Sn12Pt18Sb24F in No. 1, spin-unpolarized
functional: DFT-r2SCAN
formation energy from the elements: -0.52 eV/atom

ZnMg3N in No. 221, (100) surface
functional: DFT-r2SCAN
ΔE_ads of undissociated CH4 at the r²SCAN level: -0.06 eV

PtO in P42/mmc, (101) surface
functional: DFT-PBEsol
workfunction: 5.66 eV

CdMg2Se3 in No. 9, interstitial H atom
functional: r²SCAN+rVV10, against HSE06's band edges
ionisation energy of the defect's deepest level with respect to the closer band edge: 1.09 eV
donor depth below Ec: 1.09 eV
EA − EV: 1.79 eV
ΔE_form(H_i, q = +1) at the VBM: 0.32 eV

Mg2TeCl2 in No. 166
functional: HSE06+D3
calculated band gap Eg: 2.01 eV

Cu3Y2 in No. 64
functional: DFT-r2SCAN
shear modulus of elasticity: 23 GPa
Young's modulus E: 62 GPa

TiSn2O4 in P42/mbc
functional: DFT-PBEsol
volume per atom: 15.2 A^3/atom

ordered Hf2.5Zr2.5Ga3 in No. 38, (131) surface
functional: DFT-r2SCAN
E_surf: 2.00 J/m^2

Ni3Ta2Ge in No. 194, (0001) surface
functional: DFT-r2SCAN
E_surf: 2.37 J/m^2

ZrSrP2 in No. 166, neutral vacancy on the Sr sublattice
functional: DFT-r2SCAN
change in net magnetic moment per vacancy: 0.00 μ_B

Y12Ni6Sn in Im-3
functional: DFT-r2SCAN
shear modulus of elasticity: 29 GPa
Young's modulus E: 76 GPa

Cu7KP16 in No. 1
functional: DD-r²SCANH with spin-orbit coupling
calculated band gap Eg: 1.04 eV

CrCd7Cu16O32 in No. 82
functional: r²SCAN+U
calculated band gap Eg: 0.00 eV

Mn2C in No. 58
functional: DFT-r2SCAN
net magnetic moment μ: 1.77 μ_B/atom

HgAg2GeSe2S2 in No. 31, (010) surface
functional: DFT-r2SCAN
ionization potential: 5.46 eV

Sc4Co3Ru in Im-3m
functional: DFT-r2SCAN
net magnetic moment μ: 0.00 μ_B/atom

orthorhombic perovskite NbSrO3
functional: DFT-r2SCAN
formation energy from the elements: -3.10 eV/atom

Bi5MgLa3 in No. 193, (11-20) surface
functional: DFT-PBEsol
workfunction: 3.70 eV

HgPr4Se3 in No. 139
functional: r²SCAN+rVV10
volume per atom: 28.1 A^3/atom

wolframite WNiO4
functional: r²SCANh
net magnetic moment μ: 0.00 μ_B/atom

Sc2Cu2O5 in No. 33
functional: r²SCAN+U
volume per atom: 11.2 A^3/atom
expt.: volume = 11.26 Å³/atom (diffraction)

ZnBa2N2 in No. 139
functional: DFT-r2SCAN
formation energy of the most stable exchange antisite pair: 3.07 eV

V8AgCa7O16 in No. 5
functional: DFT-HSE06
volume per atom: 11.5 A^3/atom

Nb5Si2As in No. 140, (111) surface
functional: r²SCAN+rVV10
workfunction: 4.11 eV